Computed values

- chalcopyrite cadmium tin diarsenide, substitutional Cu on the Sn site (CuSn), on 1 of 8 sublattice sites: mBEEF calculated gap between filled and empty levels 0.000 eV
- S5 Se1 Te1 Zn7 (R3m, No. 160), neutral S monovacancy (VS) (site 5 of 5), 42-atom host supercell, chemical potentials taken from the elemental phases: DFT (PBEsol) defect formation energy 3.70 eV
- Sc$_{2}$RuIrZn$_{2}$ intermetallic (Pm, No. 6): DFT (PBEsol) density of states within about 0.4 eV of the Fermi level 0.464 states/eV per atom
- As2 Cs2 In2 O1 (110) surface (C2/m, No. 12), 12.1-Å-thick slab: HSE12 ionization energy 3.76 eV
- CuSbTe (P213): r2SCAN+SOC density of states within about 0.4 eV of the Fermi level 0.503 states/eV per atom
- B1 N1 Zr2 (Cmcm, No. 63): MACE-MPA-0 (machine-learned potential) volume 13.0 Å³/atom
- Cd3Hg2Te5 (Imm2), (100) surface, 9.2 Å film: hybrid DFT (HSE06) mean distance to the nearest neighbour 2.781 Å, distance between the film's outermost nuclei 7.466 Å, shortest distance between two atoms 2.768 Å
- Al2 Ga3 N2 P3 (100) surface (I$\bar{4}$m2, No. 119), 7.2-Å-thick slab: DFT (r2SCAN) (remark: doubtful: the cells may differ in a second way, such as a distortion that only some of them made, so their differences needn't come from the stated change) calculated smallest direct gap 0.847 eV
- As2 Cu1 Fe1 O6 (R3, No. 146): DFT (PBEsol) largest spin moment on one atom 2.169 μB
- C1 Ge2 Si2 (010) surface (Cm, No. 8), 7.2-Å-thick slab: vdW-DF3-opt1 electron affinity 4.84 eV
- corundum-type In2O3 (R-3c), Ir substituting for In, 1 in 12: AM05 net spin moment of the cell 0.067 μB, largest spin moment on one atom 0.048 μB
- Fe$_{9}$PtNi$_{2}$ intermetallic (P4/mmm, No. 123), substitutional Ag on the Fe site (AgFe) (next to 8 Fe), on 1 of 18 sublattice sites: DFT (PBEsol) (remark: doubtful: the cells may differ in a second way, such as a distortion that only some of them made, so their differences needn't come from the stated change) net spin moment of the cell 45.13 μB
- stannite-type copper cadmium tin sulphide, substitutional vanadium on the Cd site, on 1 of 4 sublattice sites: DFT (PBEsol) substitution energy 0.23 eV
- PdSnS (palladium tin sulfide) (Pca2$_{1}$, No. 29), neutral S antisite on the Pd site (SPd), 24-atom host supercell, chemical potentials taken from the elemental phases: MS0 (remark: doubtful: it includes the strain energy of another functional's geometry) defect formation energy 1.35 eV
- wakefieldite (yttrium vanadate), substitutional C on the O site (C$_{\mathrm{O}}$), on 1 of 24 sublattice sites: DFT (r2SCAN) net spin moment of the cell 2 μB, largest spin moment on one atom 0.917 μB
- InAlP$_{2}$ (indium aluminum phosphide) (Cm, No. 8), substitutional Se on the P site (SeP) (site 1 of 6), on 1 of 18 sublattice sites: DFT (r2SCAN) lattice constant a 17.64 Å, lattice constant b 4.017 Å, lattice constant c 8.049 Å, mean distance from the doped site to its 4 nearest neighbours 2.681 Å, change in volume per atom 0.582 %
- Al3GaTeSeS2 (Pm): TASK hole mass (harmonic mean over directions) 1.067 m_e
- CaMg2Ti2O7 (Imm2), neutral O vacancy (site 4 of 4), 24-atom cell: DFT (PBEsol) (remark: doubtful: the moment doesn't fit the electron count, so bands are partly filled on this k-mesh) calculated widest gap near the Fermi level 2.444 eV, calculated gap between filled and empty levels 0.000 eV
- gadolinium orthoniobate (001) surface (I4$_{1}$/a, No. 88), 8.3-Å-thick slab: DFT (r2SCAN) largest spin moment on one atom 6.752 μB
- BaCaZnAs$_{2}$ (barium calcium zinc arsenide) (Cmc2$_{1}$, No. 36), (110) face, 12.5-Å-thick slab: vdW-DF-C09 electron affinity 1.39 eV
- moncheite (platinum ditelluride), substitutional Sn on the Te site (SnTe), on 1 of 18 sublattice sites: SCAN+rVV10 (remark: doubtful: it includes the strain energy of another functional's geometry) substitution energy -0.22 eV
- Fe6 Ge1 Si1 Sn1 (P$\bar{6}$, No. 174): SCAN energy of formation -0.06 eV/atom
- monoclinic cobalt metagermanate (001) surface, 4.9-Å-thick slab: DFT (r2SCAN) electron affinity 4.21 eV
- In5P3As2 (R-3m), (11-20) surface, 5.8 Å film: hybrid DFT (HSE06) work function 4.61 eV
- MgScS2 (R-3m), (11-20) surface, 10.8 Å film: r2SCAN+D3(BJ)-ATM calculated band gap 0.00 eV
- Ta$_{2}$W$_{3}$TiC$_{6}$ (tantalum tungsten titanium carbide) (P4mm, No. 99), substitutional N on the C site (NC) (next to 4 Ta and 2 W), on 1 of 24 sublattice sites: DFT (PBEsol) density of states within about 0.4 eV of the Fermi level 0.394 states/eV per atom
- Ti$_{3}$Mo$_{2}$Co intermetallic (P4/mmm, No. 123), (110) face, 8.7-Å-thick slab: PBEsol+DMFT largest lasting moment of a d shell in the paramagnet 0.263 μB, largest instantaneous moment of a d shell 1.854 μB, mass enhancement of the quasiparticles 1.232
- Ti$_{3}$FeAl$_{3}$Si$_{2}$ (titanium iron aluminum silicide) (P31m, No. 157), neutral Fe antisite on the Ti site (FeTi), periodic cell with 27 atoms: DFT (PBEsol) density of states within about 0.4 eV of the Fermi level 0.667 states/eV per atom, spin polarisation near the Fermi level -10.81 %, largest spin moment on one atom 1.845 μB
- diiron silicide (P$\bar{6}$2m, No. 189): hybrid DFT (HSE06) density of states within about 0.2 eV of the Fermi level 0.219 states/eV per atom, spin polarisation near the Fermi level -12.34 %, largest spin moment on one atom 2.831 μB
- Sr2NiCu (R3m): r2SCAN+rVV10 volume 29.4 Å³/atom
- Cd1 S1 Se1 Zn1 (100) surface (Pmn2$_{1}$, No. 31), 8.1-Å-thick slab: DFT (PBEsol) calculated band gap 1.95 eV; vs experimental value: Cd0.5Zn0.5S0.5Se0.5 (wurtzite, P63mc): band gap = 2.43 eV (film, 300 K, optical transmission)
- TiCuAl (Amm2), Ag substituting for Cu (site 2 of 3), 1 in 12: PET-OMat-S (machine-learned potential) substitution energy 0.64 eV